Calculated properties

According to HSEsol, Mg11GeTe8Se4 (P1) has a ΔHf of -1.02 eV/atom.

At the r2SCAN level, ZrTa2SnC2 (R-3m) shows a ΔHf of -0.66 eV/atom.

At the r²SCAN+rVV10 level, SbPO4 (P2_1/m) shows a ΔHf of -2.07 eV/atom.

At the r²SCAN+rVV10 level, La2SnO2S3 (Pnma) shows a ΔHf of -2.41 eV/atom.

At the r2SCAN level, NaSr4Ir12B12 (F222) shows a ΔHf of -0.58 eV/atom.

At the r2SCAN level, RhAuSn3 (R3m) shows a ΔHf of -0.21 eV/atom.

According to r2SCAN, SrSeO4 (P2_1/c) has a ΔHf of -1.86 eV/atom. Experiment gives it a formation enthalpy of -1143 kJ/mol (298 K).

At the r2SCAN level, Al2SnO4 (Ama2) shows a ΔHf of -2.70 eV/atom.

According to r²SCAN+rVV10, Cs2C13As3 (P-3) has a ΔHf of -0.10 eV/atom.

According to HSEsol, MgCd3Te4 (I-42m) has a ΔHf of -0.66 eV/atom.

According to r²SCAN+rVV10, CsCuHfTe3 (Cmcm) has a ΔHf of -0.93 eV/atom.

At the HSE06 level, Sr5CaSi2O10 (C2/c) shows a ΔHf of -3.04 eV/atom.

At the r2SCAN level, SrCaNi4 (F-43m) shows a ΔHf of 0.00 eV/atom.

At the r²SCANh level, InAl4N5 (I-4) shows a ΔHf of -1.30 eV/atom.

According to r2SCAN, Li4Sr4Ga3AlN8 (Pm) has a ΔHf of -0.85 eV/atom.

According to r2SCAN, B2 HfNi has a ΔHf of -0.40 eV/atom. Measurements on HfNi (Cmcm) find a formation enthalpy of -96.6 kJ/mol (298 K, direct synthesis calorimetry).